DFT results

Within PBEsol, simple cubic Sb is found to have a D(E) averaged from about 0.4 eV below to about 0.4 eV above EF of 0.515 states/eV per atom.

Within LDA, Ti2KCP (space group P4mm) is found to have a formation energy of -0.4 eV per atom.

Within PBEsol, S2MoO9 (space group P4/mmm) is found to have a formation energy of -0.6 eV per atom.

Within PBEsol, wurtzite GaSb (biaxial ε∥ = +0.5%, (0001) plane) (remark: without LO-TO splitting) is found to have a highest phonon wavenumber at q = 0 (without LO–TO splitting) of 218 cm^-1. In experiments on unstrained GaSb (zinc blende, F-43m), the highest zone-centre phonon is 225.6 cm⁻¹ (Raman scattering).